| Compound | Space group | System | Method | Theoretical smallest direct gap [eV] | measured |
|---|---|---|---|---|---|
| WSe2 | - | nanosheet, lattice parameters set to WS2 values | PBE0@PBE | 3.396 | - |
| monoclinic In3GaTe2Se2 | C2, No. 5 | - | LAK | 1.217 | - |
| Hf2TiSnS8 | - | sheet | PBEsol | 0.628 | - |
| orthorhombic ordered Hf0.5Zr0.5O2 | Cmmm, No. 65 | at a pressure of 4 GPa | GW (G0W0 from LDA) | 5.516 | - |
| rhombohedral ordered In1.5Ga0.5O3 | R3, No. 146 | biaxially strained by +2% in the (0001) plane | HSE06@PBE | 2.812 | - |
| trigonal Ge2In2O5 | P-3m1, No. 164 | - | LDA | 0.395 | - |
| monoclinic Cs2HfS3 | P2_1/m, No. 11 | under uniaxial strain of -2.25% in the [001] direction, other dimensions fixed | PBEsol | 1.432 | - |
| cubic Tl3TaSe4 | I-43m, No. 217 | - | HSEsol | 2.883 | - |
| hexagonal WSSe | P-6m2, No. 187 | - | LDA | 1.050 | WSSe (alloy, P63/mmc): optical gap 1.77 eV (1 layer, micro-photoluminescence peak) |
| antiferrodistortive SrTiO3 | - | (001) in-plane biaxial strain of -3.6%, no out-of-plane cell relaxation | revPBE | 2.240 | unstrained SrTiO3 (perovskite, I4/mcm): band gap 3.26 eV (single crystal, 3 K, optical absorption) |
| cubic PbSrTi2O6 | Fm-3m, No. 225 | under uniaxial strain of +2% in the [001] direction, other dimensions fixed | PBEsol | 1.860 | - |
| HT-clinoenstatite MgSiO3 | - | - | HSE06@PBE | 6.667 | MgSiO3 (enstatite, Pbca): band gap 8.8 eV (300 K, normal-incidence specular reflectance) |